First-principles data

We ran r2SCAN meta-GGA on orthorhombic PPr3S2 (space group Immm, No. 71) and found that its ΔH_f is -2.18 eV/atom.

We ran HSE06 hybrid DFT on Mg2VN3 (space group Cmc21) and found that its ΔH_f is -1.03 eV/atom.

We ran r2SCAN meta-GGA on rhombohedral Cr3Cu2Se8Ti (space group R-3m, No. 166) and found that its ΔH_f is -0.82 eV/atom.

We ran r2SCAN+rVV10 on monoclinic K2S6Sb3 (space group C2/m, No. 12) and found that its ΔH_f is -0.62 eV/atom.

When hexagonal BaGaGe (space group P63/mmc, No. 194) is calculated with rev-vdW-DF2, the ΔH_f is -0.60 eV/atom.

When cubic AsTl (space group F-43m, No. 216) is calculated with r2SCAN meta-GGA, the ΔH_f is 0.06 eV/atom.

We ran r2SCAN meta-GGA on tetragonal ordered Mg0.5Hg0.5Te (space group I-42d, No. 122) and found that its ΔH_f is -0.62 eV/atom.

When monoclinic Fe7Mn6 (space group C2/m, No. 12) is calculated with r2SCAN meta-GGA, the ΔH_f is 0.10 eV/atom.

When tetragonal Ni2Sn2U (space group I4/mmm, No. 139) is calculated with r2SCAN meta-GGA, the ΔH_f is -0.24 eV/atom.

We ran r2SCAN meta-GGA on monoclinic Mg3Os2P2 (space group C2/m, No. 12) and found that its ΔH_f is -0.26 eV/atom.

We ran r2SCAN meta-GGA on Ba3P4 (space group Fdd2) and found that its ΔH_f is -1.17 eV/atom.

When orthorhombic bismuth tungstate (space group Pca21, No. 29) is calculated with DFT (PBEsol), the ΔH_f is -1.77 eV/atom. As measured, it has a formation enthalpy of -1441 kJ/mol (oxide-melt solution calorimetry).